| compound | symmetry | case | measured | theory | remark | result |
|---|---|---|---|---|---|---|
| molybdenum telluride (MoTe2) | No. 187 | freestanding sheet, thickness 1 layer | MoTe2 (P63/mmc): electron affinity 4.14 eV (film, 5.6 nm, UPS valence edge combined with the Tauc gap) | EV93 | - | CBM depth below vacuum 3.36 eV |
| rubidium potassium arsenide (RbK5As2) | No. 156 | (11-20) face, 11.5-Å-thick slab | - | HSEsol | - | ionization potential (IP) 2.49 eV |
| strontium telluride (SrTe3) | No. 113 | - | - | PBEsol+D3(BJ) | doubtful: the gap is so narrow that the bands may be inverted | average electron effective mass 0.13 m₀ |
| Hf6RuAl2 intermetallic | No. 189 | neutral Hf monovacancy (V_Hf) (13-fold site), 27-atom simulation cell | - | AM05 | - | D(E) averaged from about 0.4 eV below to about 0.4 eV above E_F 0.978 states/eV per atom |
| Sr6SeTe5 | No. 12 | - | - | PET-MAD-S 1.6+D3(BJ) (machine-learned potential) | - | B_0 38 GPa |
| yttrium ruthenium zinc carbide (YRu2Zn2C) | No. 123 | neutral H interstitial (H_i), 24-atom cell, chemical potentials of the pure elements | - | DFT-HSE06 | doubtful: it includes the strain energy of another functional's geometry | defect formation enthalpy ΔH_f -0.05 eV |
| InAl5P6 | C222 | neutral P interstitial, 24-atom cell, from the pure elements | - | DFT-HSE06 | doubtful: it includes the strain energy of another functional's geometry | defect formation enthalpy ΔH_f 3.64 eV |
| rhodium gallium antimonide (RhGaSb) | No. 216 | - | - | r²SCAN-L | - | D(E) averaged from about 0.4 eV below to about 0.4 eV above E_F 0.404 states/eV per atom |
| W2Pt4Ni3 intermetallic | - | thin (100)-oriented layer, slab thickness of about 8 Å, indexed in the ordered cell, Ni atoms nearest the surface replaced with Co | - | DFT-r2SCAN | - | D(E) averaged from about 0.2 eV below to about 0.2 eV above E_F 0.608 states/eV per atom; spin polarization near the Fermi level -31.21 %; highest spin magnetic moment among all atomic sites 2.084 μ_B |
| Sr2ZnPAs | Cmc21 | (100) surface, 6.3 Å film | - | HISS | - | computed lowest direct band-gap energy E_dir 0.904 eV |
| TaSnSSe3 | P3m1 | neutral Sn-on-Ta antisite, 24-atom cell, from the pure elements | - | DFT (LDA) | doubtful: it includes the strain energy of another functional's geometry | defect formation enthalpy ΔH_f 1.03 eV |
| Pd8In intermetallic | No. 139 | - | - | DFT-r2SCAN | - | cell volume per atom 15.4 Å³/atom |
| mitrofanovite Pt3Te4 | R-3m | Se substituting for Te (site 1 of 2), 1 in 16 | - | DFT-r2SCAN | - | substitution energy 0.10 eV |
| rock-salt InAs | Fm-3m | Ge substituting for In, 1 in 16 | - | SOGGA | - | D(E) averaged from about 0.4 eV below to about 0.4 eV above E_F 0.531 states/eV per atom |
| titanium niobium germanide (TiNb2Ge6) | No. 21 | - | - | DFT-PBEsol | - | D(E) averaged from about 0.4 eV below to about 0.4 eV above E_F 0.326 states/eV per atom; isotropic shear modulus μ (Hill approximation) 115.4 GPa; aggregate Young's modulus Y (VRH) 275.3 GPa; Poisson's ratio (Hill) 0.193; aggregate compressional wave velocity V_P 6.214 km/s; v_t (polycrystal) 3.832 km/s |
| Sc3NiAu2 intermetallic | No. 164 | - | - | DFT-HSE06 | doubtful: it includes the strain energy of another functional's geometry | enthalpy of formation -0.71 eV atom⁻¹ |
| Mo2S3Se | R3m | As substituting for Se (site 1 of 2), 1 in 6 | - | rVV10 | doubtful: it relaxed to a cell whose proportions differ from the given one's by over 8% | substitution energy 1.34 eV |
| SrZnGa2 intermetallic | No. 63 | (001) face, 10.1-Å-thick slab | - | BEEF-vdW | - | work function φ 4.07 eV |
| Zr3C2N | No. 164 | - | - | DFT-r2SCAN | - | D(E) averaged from about 0.2 eV below to about 0.2 eV above E_F 0.167 states/eV per atom |
| Sc4B7C | No. 191 | well-separated dopants | - | SCAN | doubtful: it includes the strain energy of another functional's geometry | pairwise interaction energy ΔE_int (positive = repulsive) -0.070 eV |
| Ba2Ag3ZnAl4 intermetallic | No. 115 | neutral Al monovacancy (V_Al) (site 1 of 3), 30-atom cell, chemical potentials of the pure elements | - | BEEF-vdW | doubtful: it includes the strain energy of another functional's geometry | defect formation enthalpy ΔH_f 0.56 eV |
| WNbS2Te2 | - | substitutional P on the S site (P_S) (next to 2 Nb and 1 W) in a sheet, 1 in every 12 substituted | - | r²SCAN+SOC | doubtful: it includes the strain energy of another functional's geometry | substitution energy 1.65 eV |
| Pd3NiCu2 intermetallic | No. 123 | - | - | DFT-PBEsol | - | D(E) averaged from about 0.4 eV below to about 0.4 eV above E_F 1.044 states/eV per atom; spin polarization near the Fermi level -36.40 %; highest spin magnetic moment among all atomic sites 0.879 μ_B |
| magnesium beryllium telluride (MgBe3Te4) | No. 215 | - | - | SevenNet-l3i5+D3(BJ) (machine-learned potential) | - | highest zone-center phonon frequency of the computed cell 442.5 1/cm; enthalpy of mixing ΔH_mix from the F-43m end members BeTe and MgTe 58.05 meV/atom |
| Pt3Pd | P63/mmc | (10-10) surface, 9.4 Å film | - | r²SCAN+D3(BJ)-ATM | doubtful | D(E) averaged from about 0.2 eV below to about 0.2 eV above E_F 1.103 states/eV per atom |
| TaWMo3 intermetallic | No. 8 | (010) face, 6.7-Å-thick slab | - | DFT-r2SCAN | - | mean NN distance 2.677 Å; slab thickness d between the centres of the outermost atoms 4.523 Å; minimum nearest-neighbour distance 2.654 Å |
| scandium aluminum nitride (Sc4Al3N7) | No. 12 | - | - | DFT-r2SCAN | - | computed widest DOS gap near the Fermi level E_F 1.069 eV; computed occupied-unoccupied gap 1.069 eV |
| Ag2SiS3 | No. 14 | - | - | DFT-PBEsol | - | enthalpy of formation -0.39 eV atom⁻¹ |
| Ti6TaIn5 intermetallic | No. 65 | (010) face, 13.1-Å-thick slab | - | OFR2 | - | D(E) averaged from about 0.2 eV below to about 0.2 eV above E_F 1.123 states/eV per atom |
| barium tin phosphide (Ba4SnP) | No. 123 | (101) face, 13.7-Å-thick slab | - | DFT-r2SCAN | - | work function φ 1.67 eV |
| barium cobalt nitride (Ba2CoN2) | No. 12 | - | - | DFT-PBEsol | - | magnetic moment 0.21 μB/atom |
| In2AlN2As | Imm2 | (100) surface, 9.2 Å film | - | DFT (LDA) | - | ionization potential (IP) 5.35 eV |